First-principles data

Formula	Symmetry	System	Method	Remark	Computed electronic band gap [eV]	lab value
AgBrH<sub>3</sub>N	P2<sub>1</sub>/m	-	Hartree-Fock	-	10.65	-
MgPtZn	Amm2	-	HISS	-	0.00	-
As<sub>2</sub>La	P2<sub>1</sub>/m	-	HSE06	-	0.00	-
AuHfTa	P4/nmm	-	GAM	-	0.00	-
Mg<sub>5</sub>SSe<sub>4</sub>	I4/mmm	(001) biaxial strain, ε = -1.5%	CAM-B3LYP	doubtful: the k-mesh, or the interpolation on it, may be too coarse	6.23	-
Sr4GeTe5	I4/mmm	-	evGW0@r²SCAN	-	1.60	-
Ag<sub>2</sub>CdS<sub>4</sub>Sn	I-42m	in the Ag<sub>2</sub>ZnSnS<sub>4</sub> lattice	PBEsol	-	0.19	-
As<sub>4</sub>CdP<sub>4</sub>Zn<sub>3</sub>	P1	-	r²SCAN+rVV10	-	0.91	-
Ag<sub>2</sub>In<sub>4</sub>Y	P4/mmm	in the ScAg<sub>2</sub>In<sub>4</sub> lattice	r2SCAN	-	0.00	-
Mn<sub>3</sub>Pb	Fm-3m	-	HSE06	not the ground state	0.00	-
BiBr<sub>2</sub>I<sub>4</sub>Na<sub>2</sub>Tl	P1	-	r²SCAN+D4	-	2.75	-
Cl<sub>2</sub>Cs<sub>2</sub>GeI<sub>2</sub>	I4/mmm	-	TPSS	-	1.82	-
SiAs	I4mm	on the lattice of GeAs	GAM	-	0.00	unstrained SiAs (C2/m): band gap = 1.45 eV (powder, diffuse reflectance)
CuLaTe<sub>2</sub>	P-42<sub>1</sub>m	-	TM	-	1.00	-
PS<sub>2</sub>SeTeTl	P1	-	SCAN	-	0.97	-
CsRbNaAlH6	F-43m	-	HLE17	-	3.75	-